First-principles data

CrNiCl3Br3 (R3, rhombohedral) by rev-vdW-DF2 -> volume 23.2 Å³/atom
Ag5CuSn2 (P21/m), +2.4% uniaxial strain along [001] by PET-OMat-S (machine-learned potential) -> volume 18.8 Å³/atom
ZrSi5N8 (Pm, monoclinic), under biaxial strain of +3% in the (010) plane by PBE -> volume 12.2 Å³/atom
MnFe3Ni12 (P4/mmm), -0.8% biaxial strain in the (001) plane by PBEsol -> volume 10.6 Å³/atom
Li16Nb2N8O (R-3, rhombohedral), under biaxial strain of +0.75% in the (11-20) plane by PET-OMat-S (machine-learned potential) -> volume 9.8 Å³/atom
clinopyroxene CaCoSi2O6, uniaxially strained by -2% along [010] by rigid-ion Morse (force field) -> volume 11.2 Å³/atom; vs experiment: unstrained CaCoSi2O6 (C2/c): volume = 11.09 Å³/atom (diffraction)
SrSc2B2O7 (R32, rhombohedral) by PBEsol -> volume 16.4 Å³/atom
WMo3S8 (Pmm2, orthorhombic), under biaxial strain of +1.5% in the (010) plane by GFN1-xTB (tight binding) (remark: doubtful: it relaxed to a cell whose proportions differ from the given one's by over 8%) -> volume 18.0 Å³/atom
MgO by LDA -> volume 9.0 Å³/atom; vs experiment: volume = 9.35 Å³/atom (300 K, diffraction)
MgZnO2 (Pmm2) by PET-OMAD-S (machine-learned potential) -> volume 9.5 Å³/atom
WMo3Te8 (Pm, monoclinic) by rev-vdW-DF2 -> volume 25.7 Å³/atom
SnSi7 (P3m1, trigonal) by GFN1-xTB (tight binding) -> volume 23.1 Å³/atom
In2GaS4 (P3m1, trigonal) by PBE+D3(BJ) -> volume 23.9 Å³/atom
InGaPSb (P3m1, trigonal), under biaxial strain of +1% in the (0001) plane by PET-OMat-S (machine-learned potential) -> volume 28.6 Å³/atom
Zn3SSeTe (P3m1, trigonal), under biaxial strain of -0.5% in the (0001) plane by Stillinger-Weber (force field) -> volume 23.8 Å³/atom
BiVC2 (P6_3mc, hexagonal) by SevenNet-0+D3(BJ) (machine-learned potential) (remark: doubtful: it relaxed to a cell whose proportions differ from the given one's by over 8%) -> volume 14.6 Å³/atom
AlIn3Sb4 (Cm) by PET-OMat-S (machine-learned potential) -> volume 34.9 Å³/atom
Ag3Au3Sb2 (R3m, rhombohedral) by PET-OMat-S (machine-learned potential) -> volume 20.1 Å³/atom
WNbS2Se2 (P-6m2) by GFN1-xTB (tight binding) -> volume 17.4 Å³/atom
Au (Im-3m, cubic) by LDA (remark: doubtful) -> volume 16.6 Å³/atom; vs experiment: Au (Fm-3m): volume = 16.88 Å³/atom (293 K, diffraction)
HfTaTe4 (P2/m) by rev-vdW-DF2 -> volume 28.1 Å³/atom
GaAlP2 (Pmn2_1, orthorhombic) by PET-OMAD-S+D3(BJ) (machine-learned potential) -> volume 19.8 Å³/atom
ScBiFe2O6 (R3, rhombohedral), nonmagnetic calculation by PBEsol -> volume 10.4 Å³/atom
WS3 (P6/mmm, hexagonal), under 2 GPa by PET-OMAD-S (machine-learned potential) -> volume 26.3 Å³/atom